1. SrSnS3 (Pnma): r2SCAN+rVV10 E_f -1.34 eV atom⁻¹
2. SmNpO4 (R-3m): r2SCAN E_f -3.61 eV atom⁻¹
3. Na2SO4 (Cmcm): r2SCAN E_f -1.97 eV atom⁻¹; vs experiment: formation enthalpy -330.9 kcal/mol, or -2.0499 eV/atom (III, 298 K)
4. TiVS3 (P21/m): r2SCAN E_f -1.42 eV atom⁻¹
5. Cd3Te2S (P3m1): r2SCAN+rVV10 E_f -0.56 eV atom⁻¹
6. Rb2Ba2O3 (C2/m): r2SCAN E_f -2.00 eV atom⁻¹
7. La3FeInS7 (P63): r2SCAN E_f -1.82 eV atom⁻¹
8. Cr5B2P (I4/mcm): PBEsol E_f -0.54 eV atom⁻¹
9. MgZnSn (F-43m): r2SCAN E_f -0.12 eV atom⁻¹
10. ThPd3 (Pm-3m): r2SCAN E_f -0.91 eV atom⁻¹; vs experiment: ThPd3 (P63/mmc): formation enthalpy -344.4 kJ/mol, or -0.8924 eV/atom (high-temperature direct synthesis calorimetry)
11. La3ScO6 (Ia-3): r2SCAN E_f -3.64 eV atom⁻¹
12. Ti2CAs (P63/mmc): r2SCAN E_f -1.01 eV atom⁻¹